orthorhombic lithium gallium selenide (space group Pmn2$_{1}$) / DFT (PBE) / volume per atom 24.5 Å3/atom; vs observed: LiGaSe2 (Pna21): volume = 22.98 Å³/atom (diffraction)
orthorhombic Cd$_{2}$SeS (space group Pmn2$_{1}$), +1% (001) biaxial strain / HSE06@PBE / calculated lowest direct bandgap 1.460 eV
orthorhombic TiNbCu$_{4}$ (space group Amm2), +1% equibiaxial strain in (001), other strain components zero / DFT (r2SCAN) / average nearest-neighbor distance 2.585 Å / min. Cu–1NN distance 2.562 Å / d$_{max}$ from Cu to its first coordination shell 2.930 Å
orthorhombic HfZr$_{2}$NbSe$_{8}$ (space group Pmm2) / DFT (PBEsol) / ΔH$_{f}$ -0.90 eV atom⁻¹
tetragonal Y$_{2}$ScInN$_{4}$ (space group I4/mmm), +2% (110) biaxial strain / DFT (PBEsol) / calculated lowest direct bandgap 0.182 eV
t-hafnium oxide / DFT (r2SCAN) (remark: doubtful: two programs disagree under PBEsol) / wavenumber of the lowest-lying optical phonon at the Brillouin zone centre (negative if imaginary) 59.73 cm⁻¹
rhombohedral Mo$_{2}$PS$_{2}$ (space group R$\bar{3}$m) / PBE+D3(BJ) / ΔH$_{f}$ -0.55 eV atom⁻¹
monoclinic Zn$_{4}$S$_{3}$Se (space group Pm), under uniaxial strain of +1.5% in the [001] direction / DFT (PBEsol) / electron effective mass m* 0.15 mₑ
monoclinic Hf$_{3}$ZrSe$_{8}$ (space group C2/m), +2% (100) biaxial strain / r2SCAN+D3(BJ) (remark: doubtful) / electron effective mass m* 0.57 mₑ
CuPt-ordered InGaP2 (space group R3m), +1.5% uniaxial strain along [0001], other dimensions held / WC / electron effective mass m* 0.06 mₑ; vs observed: InGaP2 (partially ordered, R3m): electron mass = 0.08 m_e (film, from linear shift of interface free-electron to acceptor line in GaAs/InGaP2 heterostructure, magneto-photoluminescence)
MgZnF4 (space group Cmmm) / DFT (LDA) / calculated band gap 4.85 eV
BaLiAgGeSe4 (space group I-4) / DFT (PBEsol) (remark: doubtful) / ε(0) 11.3
orthorhombic Ti$_{2}$ZnSn (space group Pmmm), at p = 4.5 GPa / DFT (PBE) / calculated band gap 0.00 eV
AsSbSTe$_{2}$, free-standing 2D crystal, under an in-plane biaxial strain of +1.5% / DFT (PBEsol) (remark: doubtful: the k-points may have missed a band edge, or a crossing of bands) / electron affinity χ 5.06 eV
trigonal InGa$_{3}$Te$_{4}$ (space group P3m1) / DFT (LDA) (remark: doubtful: it includes the strain energy of another functional's geometry) / ΔH$_{f}$ -0.28 eV atom⁻¹
trigonal PbGeSi$_{2}$O$_{8}$ (space group P3m1) / DFT (PBEsol) / electron effective mass m* 0.58 mₑ
rhombohedral Li$_{4}$In$_{3}$GaSe$_{8}$ (space group R3m), +0.5% (0001) biaxial strain / DFT (PBE) / volume per atom 26.5 Å3/atom
monoclinic In$_{4}$S$_{3}$Te$_{3}$ (space group C2/m) / rVV10 / ΔH$_{f}$ -0.37 eV atom⁻¹
NaMgAs (space group P4/nmm), -1.5% biaxial strain in the (001) plane / WC / elastic strain energy 2.533 meV/atom / avg. in-plane stress (+ = tension) -1.193 GPa
cubic TaMoCo$_{4}$ (space group F$\bar{4}$3m) / PET-OMat-S (machine-learned potential) / ΔH$_{f}$ -0.09 eV atom⁻¹
TiSnSi2O8 (space group Pmmm) / HSEsol / calculated band gap 3.12 eV
Co2ZrSi2 (space group I4/mmm), -1.5% uniaxial strain along [110] / DFT (PBEsol) / wavenumber of the lowest-lying optical phonon at the Brillouin zone centre (negative if imaginary) 172.8 cm⁻¹
tetragonal aluminum tantalate (space group P$\bar{4}$m2) / DFT (LDA) / calculated lowest direct bandgap 3.065 eV
PdCdSi (space group Fmmm), at 4.5 GPa / DFT (PBE) / DOS near E$_{F}$ (about ±0.2 eV) 0.321 states/eV per atom